Computed values

Ti2RuZn intermetallic (P4/mmm) was studied in r²SCAN+rVV10, where its theoretical band gap equals 0.0 eV.
Within HISS+SOC, Pd4Au3Al intermetallic (I4/mmm) (on the lattice of Pd4Zn3Al) is found to have a theoretical band gap of 0.0 eV.
Within HSEsol, ZrVAg (P4/nmm) (at 2.5 GPa) is found to have a theoretical band gap of 0.0 eV.
Within optB88-vdW, AlBAs2 (P-4m2) (-1.5% biaxial strain in the (001) plane) is found to have a theoretical band gap of 0.8 eV.
yttrium bismuth oxide (Y6BiO12) (R-3) was studied in HSE06 hybrid DFT, where its theoretical band gap equals 0.0 eV.
Y2Ag2Ga intermetallic (Cmmm) was studied in HSE06 hybrid DFT, where its theoretical band gap equals 0.0 eV.
4H-SnS2 (P63mc) (-2.4% uniaxial strain along [11-20]) was studied in r²SCAN+rVV10, where its theoretical band gap equals 1.5 eV. Experiment gives unstrained SnS2 (4-layer polytype, P63mc) a band gap of 2.22 eV (optical absorption).
CdHg3Te4 (I-42m) was studied in HSE06 hybrid DFT, where its theoretical band gap equals 0.3 eV.
Mg2Hg2SSeTe2 (Cmm2) was studied in DFT (PBEsol), where its theoretical band gap equals 0.4 eV.
Ba2SSe (R-3m) was studied in HISS+SOC, where its theoretical band gap equals 3.0 eV.
lead chloride (PbCl4) (C2/c) (at 1.5 GPa) was studied in evGW@r²SCAN, where its theoretical band gap equals 4.1 eV.
Within DD-RSH-CAM, Li2PtO3 (C2/m) is found to have a theoretical band gap of 5.0 eV. As measured, Li2PtO3 (C2/m) has a band gap of 2.3 eV (UV-visible reflectance).